Calculated properties

At the r²SCAN level, wurtzite ZnO [P63mc] (+6.75% shear strain between [0001] and [1-100]) shows a computed band-gap energy of 1.18 eV. Experimentally, unstrained ZnO (P63mc) has a band gap of 3.37 eV (300 K).
According to r²SCAN, FrCuO2 [Cmcm] (remark: doubtful) has a harmonic mean of the directional hole effective masses of 3.466 m_e.
According to LDA, AlZn2Nb [No. 123] (remark: doubtful: it includes the strain energy of another functional's geometry) has a formation enthalpy of -0.30 eV/atom.
At the r²SCAN+SOC level, GaHg2Ag [No. 160] shows a formation enthalpy of 0.07 eV/atom.
At the HSE06 level, CsSnH2Br [Cm] shows a computed band-gap energy of 2.45 eV.
According to r²SCAN, InTaO4 [C2/m] has a lowest ω_opt(Γ) (< 0 if imaginary) of 69.00 1/cm, an average high-frequency dielectric constant of 3.921 and a mean long-wavelength refractive index of 1.980.
At the rev-vdW-DF2 level, Ga2ZnSTe2Se [No. 1] (-0.8% equibiaxial strain in (100)) shows a strain energy E_s of 0.773 meV per atom and a mean in-plane stress σ_∥ (positive = tensile) of -0.572 GPa.
According to GGA-PBEsol, rock salt ScS [No. 225] (remark: without LO-TO splitting) has a highest phonon wavenumber at q = 0 (without LO–TO splitting) of 326 1/cm.
According to GGA-PBEsol, ZrSnICl5 [No. 1] has a longitudinal sound velocity v_l (polycrystalline) of 2.479 km s⁻¹, a polycrystalline transverse sound velocity of 1.427 km s⁻¹ and a Debye temperature (elastic) of 151.8 K.
At the PET-OMAD-S (machine-learned potential) level, Mg2SiO4 [No. 164] shows a cell volume per atom of 10.5 Å3/atom. Measurements on Mg2SiO4 (Pnma) find a volume of 10.34 Å³/atom (diffraction).
According to GGA-PBEsol, ordered Cs0.5Rb0.5MgAs [No. 99] has a lowest ω_opt(Γ) (< 0 if imaginary) of 62.53 1/cm.
According to r²SCAN, NbTaSnO6 [No. 8] (+1% equibiaxial strain in (001)) has a strain energy E_s of 1.639 meV per atom and a mean in-plane stress σ_∥ (positive = tensile) of 1.787 GPa.
At the r²SCAN level, YLaSeS [No. 160] shows a bulk resistivity × MFP, basal plane of 18.73 10⁻¹⁶ Ω m² and a ρλ along the c-axis of 44.58 10⁻¹⁶ Ω m².
At the TM level, TaCeSbO [No. 129] shows a density of electronic states g(E) within roughly 0.2 eV on either side of the Fermi level of 0.933 states/eV per atom, a spin polarisation in the vicinity of the Fermi level of 90.30 % and a maximum local spin moment of 0.646 Bohr magnetons.
At the GGA-PBEsol level, SnPtCa [No. 129] shows a formation enthalpy of -0.77 eV/atom.
At the GGA-PBEsol level, YBa [No. 164] shows a bulk resistivity at room temperature of 101.9 micro-ohm cm.
According to GAM, AuV2Ti2 [No. 139] has a cell volume per atom of 15.8 Å3/atom.
At the r²SCAN+D3(BJ) level, Sn2HfS5Se [No. 156] shows an effective mass of electrons of 0.51 m_e.
According to PET-OMat-S (machine-learned potential), ZnBe3Se4 [No. 215] (at 5 gigapascals) has a lowest ω_opt(Γ) (< 0 if imaginary) of 94.56 1/cm.
According to GGA-PBEsol, AlIn2PAs2 [No. 8] has an effective mass of electrons of 0.05 m_e.
At the r²SCAN level, Mg5HgS3Se3 [No. 156] shows a formation enthalpy of -1.32 eV/atom.
At the GGA-PBEsol level, ZnCa2O3 [No. 62] (remark: without LO-TO splitting) shows a highest phonon wavenumber at q = 0 (without LO–TO splitting) of 563 1/cm.
According to OFR2, C15 Co2Nb [No. 227] has a density of electronic states g(E) within roughly 0.2 eV on either side of the Fermi level of 1.534 states/eV per atom.
At the SG4 level, ordered Nb3Mo0.5W1.5 [No. 38] shows a cell volume per atom of 16.7 Å3/atom.